Calculated properties

compound & symmetry & system & theory & remark & result & lab value \\
\hline
Ca$_{3}$Ni$_{7}$B$_{2}$ & C2/m, #12 & Co$_\text{Ni}$ center (12-fold site), 1/21 substitution & r2SCAN & - & substitution energy 0.67 eV & - \\
ZrTi$_{4}$NbN$_{6}$ & P3m1, #156 & neutral V$_\text{N}$ center (site 3 of 6), 48-atom supercell, elemental reference states & PET-OMat-S (machine-learned potential) & doubtful: the cells may differ in a second way, such as a distortion that only some of them made, so their differences needn't come from the stated change & formation energy 2.83 eV & - \\
Ca$_{6}$AgGa$_{5}$ & Cmmm, #65 & - & PBEsol & - & density of states within about 0.4 eV of the Fermi level 0.503 states/eV per atom & - \\
Ba$_{3}$Zn$_{2}$Ge$_{2}$ & Immm, #71 & - & SOGGA & - & density of states within about 0.4 eV of the Fermi level 0.648 states/eV per atom & - \\
β-InSe & - & Mn$_\text{In}$ center, 1/16 substitution & rev-vdW-DF2 & - & net spin moment of the cell 3.99 μB; largest spin moment on one atom 3.861 μB & - \\
YSc$_{2}$In$_{3}$N$_{6}$ & P4/mmm, #123 & Sr$_\text{Y}$ center, 1/4 substitution & PET-OMat-S+D3(BJ) (machine-learned potential) & - & substitution energy 3.99 eV & - \\
Co$_{3}$Zn(10-10) slab & R-3m, #166 & film thickness 5.1 Å & r2SCAN & - & net magnetic moment 1.39 μB/atom & - \\
La2RhSe & R-3m & (11-20) surface, 6.2 Å film & HSEsol+SOC & - & theoretical band gap 0.00 eV & - \\
UCu$_{5}$ & F-43m, #216 & neutral V$_\text{Cu}$ center (16-fold site), 24-atom supercell & PBEsol+SOC & doubtful & density of states within about 0.4 eV of the Fermi level 1.226 states/eV per atom; largest spin moment on one atom 1.147 μB; largest orbital moment on one atom, in size 2.388 μB & - \\
ZnCo$_{2}$O$_{4}$ & I4$_{1}$/amd, #141 & Ni$_\text{Co}$ center, 1/8 substitution & HSE06 & - & theoretical widest gap near the Fermi level 1.287 eV; theoretical gap between filled and empty levels 1.287 eV; net spin moment of the cell 1 μB; largest spin moment on one atom 0.886 μB & ZnCo2O4 (Fd-3m): optical gap = 2.26 eV (film, optical transmission) \\
HfZr2Co3 & P-3m1 & - & HISS & - & theoretical band gap 0.00 eV & - \\
Zr$_{3}$GeO & Cmcm, #63 & - & LDA & doubtful: it includes the strain energy of another functional's geometry & formation energy -1.72 eV/atom & - \\
CoAg$_{3}$Cu$_{4}$ & R3m, #160 & - & r2SCAN & - & density of states within about 0.4 eV of the Fermi level 0.388 states/eV per atom; spin polarisation near the Fermi level -30.08 %; largest spin moment on one atom 2.051 μB & - \\
Ba$_{2}$PtCuSb$_{2}$ & P-6m2, #187 & Sn$_\text{Sb}$ center (next to 3 Pt), 1/8 substitution & r²SCAN+rVV10+SOC & - & density of states within about 0.4 eV of the Fermi level 0.385 states/eV per atom & - \\
Nb4IrPd3Si4 & Pm & Zr substituting for Nb (site 3 of 4), 1 in 8 & r2SCAN & - & substitution energy -0.86 eV & - \\
Nb$_{4}$Ir$_{3}$Rh & Pmmm, #47 & neutral V$_\text{Ir}$ center (next to 2 Ir, 8 Nb and 2 Rh), 32-atom supercell & HSE06 & - & density of states within about 0.4 eV of the Fermi level 0.675 states/eV per atom & - \\
ordered Hf$_{1.5}$Zr$_{0.5}$Rh(110) slab & P4/mmm, #123 & film thickness 6.9 Å & HSE06 & doubtful: it includes the strain energy of another functional's geometry & surface energy 1.67 J/m2 & - \\
Ba$_{2}$FeNbO$_{6}$ & Fm-3m, #225 & S$_\text{O}$ center, 1/24 substitution & PBEsol & not the ground state & substitution energy 3.53 eV & - \\
CoPt3Al4 & Im-3m & - & LDA & - & net magnetic moment 0.08 μB/atom & - \\
Mg$_{2}$Y$_{3}$In(10-10) slab & P-3m1, #164 & film thickness 9.1 Å & HSE06 & - & theoretical band gap 0.00 eV & - \\
ZrMnGe(100) slab & I4/mmm, #139 & film thickness 11.3 Å & PBEsol & - & net magnetic moment 0.62 μB/atom & - \\
Ti$_{6}$CuSe$_{2}$ & P-62m, #189 & - & SG4 & - & volume 15.3 Å³/atom & - \\
hexagonal ZnSe & - & Ge$_\text{Zn}$ center, 1/18 substitution & PET-OMat-S (machine-learned potential) & - & substitution energy 1.78 eV & - \\
GdCuOSe(100) slab & P4/nmm, #129 & film thickness 7.8 Å & PBEsol & - & largest spin moment on one atom 6.836 μB & - \\
low-cristobalite AlPO4 & C2221 & Zn substituting for Al, 1 in 4 & r2SCAN & - & theoretical widest gap near the Fermi level 5.837 eV; theoretical gap between filled and empty levels 0.000 eV & undoped AlPO4 (phase not stated): optical gap = 8.1 eV \\
InSnSb & R3m, #160 & Tl$_\text{In}$ center (site 1 of 2), 1/8 substitution & r2SCAN & - & lattice constant a 4.304 Å; lattice constant c 33.91 Å; mean distance from the doped site to its 6 nearest neighbours 3.271 Å; change in volume per atom 1.305 % & - \\
ZrTiCo$_{2}$Ni$_{12}$ & I4/mmm, #139 & - & LDA & - & density of states within about 0.4 eV of the Fermi level 1.125 states/eV per atom; spin polarisation near the Fermi level -50.38 %; shear modulus (Hill average) 94.41 GPa; Young's modulus (Hill average) 249.4 GPa; highest zone-centre vibration of the computed cell 286.4 cm⁻¹; largest spin moment on one atom 1.732 μB & - \\
GeSi7 & P2/c & As substituting for Ge, 1 in 4 & PBEsol & - & substitution energy 0.37 eV & - \\
double perovskite Sr$_{2}$CoTeO$_{6}$ & - & Ni$_\text{Co}$ center, 1/4 substitution & r2SCAN & - & theoretical widest gap near the Fermi level 1.153 eV; theoretical gap between filled and empty levels 1.153 eV & - \\
Ag$_{4}$AuSnBiSb & I2$_{1}$2$_{1}$2$_{1}$, #24 & - & PBEsol & - & density of states within about 0.4 eV of the Fermi level 0.347 states/eV per atom & - \\
Zr$_{3}$NbC$_{2}$N$_{2}$ & R-3m, #166 & W$_\text{Nb}$ center, 1/4 substitution & HSE06 & - & density of states within about 0.4 eV of the Fermi level 0.260 states/eV per atom & - \\
V$_{2}$Mo$_{2}$S$_{4}$TeSe$_{3}$ & Pm, #6 & - & r²SCAN+D3(BJ) & doubtful: it includes the strain energy of another functional's geometry & energy of mixing from VMoS2Te2 and VMoS2Se2 in the R3m structure 3.434 meV/atom & - \\